DFT results

At the DFT-PBE level, intermetallic PtLi4 (#229) (remark: doubtful: it includes the strain energy of another functional's geometry) shows a formation energy per atom of -0.2 eV per atom.
At the DFT (LDA) level, SiNbN2 (#141) (remark: doubtful: it includes the strain energy of another functional's geometry) shows a formation energy per atom of -0.8 eV per atom.
At the DFT-r2SCAN level, BiPb2TaO6 (Fm-3m) (remark: doubtful: it includes the strain energy of another functional's geometry) shows a formation energy per atom of -1.8 eV per atom.
According to PBE+D4, the magnesium cadmium zinc sulfide MgCd3Zn2S6 (#156) (remark: doubtful: it includes the strain energy of another functional's geometry) has a formation energy per atom of -0.9 eV per atom.
According to LAK, lutetium tantalate (#115) (remark: doubtful: it includes the strain energy of another functional's geometry) has a formation energy per atom of -3.5 eV per atom.
At the WC level, Ga3Al2As2Sb3 (#44) (remark: doubtful: it includes the strain energy of another functional's geometry) shows a formation energy per atom of -0.2 eV per atom.
At the MACE-MPA-0 (machine-learned potential) level, B2 TaRu (#221) shows a formation energy per atom of -0.3 eV per atom.
At the DFT-PBEsol level, In2AlGaAs3Sb (#38) (Amm2 ordering, 50% unlike pairs) shows a formation energy per atom of -0.2 eV per atom.
At the DFT-PBEsol level, intermetallic YGa2 (#191) shows a formation energy per atom of -0.7 eV per atom. In the lab, it shows a formation enthalpy of -204 kJ/mol (give or take 0.024, by direct synthesis calorimetry).
According to PW91, intermetallic NbRu2Ir (#225) has a formation energy per atom of 0.1 eV per atom.
At the vdW-DF2 level, the aluminum gallium nitride AlGaN2 (#156) shows a formation energy per atom of -1.2 eV per atom.
According to SevenNet-l3i5 (machine-learned potential), silica (#40) has a formation energy per atom of -2.8 eV per atom. When SiO2 (alpha quartz, P3121) is measured, the formation enthalpy is -910.94 kJ/mol, or -3.1471 eV/atom.